Simulation summary

GGA-PBEsol run on titanium selenide Ti9Se2 (Pbam, orthorhombic) finished: a = 6.718 Å, unit-cell parameter b = 15.33 Å, length of lattice vector c = 3.422 Å, ρ = 5.550 g/cm3, average nearest-neighbor distance = 2.620 Å, shortest interatomic contact = 2.583 Å [observed: a = 6.917, b = 15.505 Å (on the paper's own axes)]